First-principles data

r²SCAN+U+rVV10 gives CoTeO4 [P2/m] a V/N of 12.0 Å³/atom. r2SCAN gives HfZr5N6 [C2/m] a V/N of 12.0 Å³/atom. r2SCAN predicts that a statistically disordered mixed crystal of MgMoxCr1−xO4 (x = 0.75) [C2/m] has a V/N of 13.1 Å³/atom. r2SCAN gives Ca2NBr [R-3m] a V/N of 20.3 Å³/atom. r2SCAN gives a random alloy of Nb3Te0.25Pt0.75 [Pm-3n] a V/N of 17.6 Å³/atom. r²SCAN+U gives Rb2Ni(H2P2O7)2·2H2O [P-1] a V/N of 11.8 Å³/atom. r2SCAN gives 2H delafossite CuAlO2 a V/N of 9.9 Å³/atom. Experimentally, it has a volume of 9.99 Å³/atom (diffraction). r2SCAN gives Nb2B3 [Cmcm] a V/N of 10.1 Å³/atom. r2SCAN predicts that a statistically disordered mixed crystal of AgGaxAl1−xO2 (x = 0.5) [R-3m] has a V/N of 11.5 Å³/atom. r2SCAN gives a statistically disordered mixed crystal of MnxHf1−xCoGe (x = 0.75) [Pnma] a V/N of 13.7 Å³/atom. r2SCAN gives Pr2(HPO3)3·H2O [P21/c] a V/N of 12.1 Å³/atom. As measured, Pr2(HPO3)3·H2O (P21/c) has a volume of 11.94 Å³/atom (diffraction). r²SCAN+rVV10 predicts that a statistically disordered mixed crystal of GeSe1−xTex (x = 0.375) [Pnma] (remark: The semilocal gap was 0.10 eV narrower at other k-points than at the end members' valleys, so the gap is too wide by about that) has a V/N of 25.6 Å³/atom. r²SCAN+rVV10 predicts that HgTcBr4 [P-1] has a V/N of 29.9 Å³/atom. r2SCAN predicts that a random alloy of Y1.5Sc0.5O3 [Ia-3] has a V/N of 14.1 Å³/atom. r2SCAN predicts that GdCo3 [R-3m] has a V/N of 14.9 Å³/atom. r2SCAN predicts that a statistically disordered mixed crystal of YGe1−xSix (x = 0.267) [Cmcm] has a V/N of 22.4 Å³/atom.